Computed values

| Crystal | Space group | Case | Theory | Average volume per atom [Å³/atom] | experiment |
|---|---|---|---|---|---|
| SnAl2GeP4 | Fmm2 | - | rMS-RPBEl | 21 | - |
| Rb2TiWN4 | I-4 | - | PBEsol | 18 | - |
| X2 phase Y2SiO5 | - | under biaxial strain of +2% in the (001) plane | PBEsol | 14 | unstrained Y2SiO5 (C2/c): volume 13.32 Å³/atom (diffraction) |
| TiW4Se10 | P-3m1, #164 | - | r2SCAN+rVV10 | 21 | - |
| La2Zn17 | R-3m, #166 | - | PBEsol | 16 | volume 16.89 Å³/atom (diffraction) |
| HgZn2Te3 | Cm, #8 | Cm site ordering | HSE06 | 31 | - |
| Rh2NiCuAl4 | Amm2 | - | PBEsol | 13 | - |
| Sc4Ag2NiAl | R-3m | - | r²SCAN | 19 | - |
| ZnSnAsP | I212121, #24 | under uniaxial strain of +2.4% in the [100] direction | PBEsol | 24 | - |
| Ag2AlGaSSe3 | P1, #1 | - | LDA | 23 | - |
| Sr2Ni2Al | Immm | - | PBEsol | 22 | - |
| C14H24N2NiO15P4 | C2/c, #15 | 0.5 GPa | rVV10 | 9 | C14H24N2NiO15P4 (C2/c) at ambient pressure: volume 9.56 Å³/atom (293 K, diffraction) |